Computed values

At the r²SCAN level, Ta2TiZr3Ge4 (Amm2) shows a volume of 17.8 Å³ per atom. At the r²SCAN level, AlZn5Ag2 (Pbam) shows a volume of 15.2 Å³ per atom. According to PBEsol+D3, InZnPTe (R3m) has a calculated band gap of 0.41 eV. At the PBEsol level, Co5IrMo2 (Amm2) shows a reflectance at 589 nm of 65.92 % and a refractive index at 193 nm of 1.017. At the vdW-DF-cx level, Ag8Ta (I4/mmm) (remark: doubtful: it includes the strain energy of another functional's geometry) shows a formation energy of 0.23 eV per atom. At the r2SCAN+SOC level, Cs2PoBr6 (Fm-3m) shows a volume of 38.6 Å³ per atom. Experiment gives it a volume of 36.87 Å³/atom (diffraction). At the r2SCAN+D3(BJ) level, krypton (Kr) (Fm-3m) (8 GPa) shows a median energy of the optical transitions of 13.35 eV. At the PBEsol level, strontium hafnium sulfide (SrHfS3) (R-3) shows an onset of strong absorption (10 per μm) of 2.559 eV, a reflectance at 589 nm of 26.60 %, a refractive index at 589 nm of 3.130, an extinction coefficient at 589 nm of 0.000, a refractive index at 193 nm of 2.154 and an extinction coefficient at 193 nm of 1.842. At the r²SCAN level, Fr2PtF5 (P4/mmm) shows a calculated band gap of 0.00 eV. At the r²SCAN level, MoW2Ge6 (C222) shows a bulk modulus of 184 GPa. At the BEEF-vdW level, Co4P6N12O (I-43m) (remark: not the ground state) shows a hole mass (harmonic mean over directions) of 4.101 m_e and a largest spin moment on one atom of 2.517 μB. According to HSE06, YSc2Sb3 (I4/mmm) (remark: doubtful: it includes the strain energy of another functional's geometry) has a formation energy of -1.19 eV per atom.